Formula & Symmetry & System & Method & Result & observed \\
\hline
Pb$_3$Sn$_3$C$_4$Ge$_2$ & Pmm2 & uniaxially strained by -3% along [100], zero transverse strain & HSE06 & DOS within ~0.4 eV of E$_F$ 0.097 states/eV per atom & - \\
Mn$_3$Sr$_2$Sb$_2$O$_2$ & I4/mmm & magnetic ordering: ferromagnetic & MS-PBEl & DOS within ~0.4 eV of E$_F$ 0.398 states/eV per atom; spin polarisation near the Fermi level -29.49 %; largest on-site spin moment 4.274 μ_B & Mn3Sr2Sb2O2 (I4/mmm): ordered moment = 3.4 μB (for Mn, 4 K, neutron powder diffraction) \\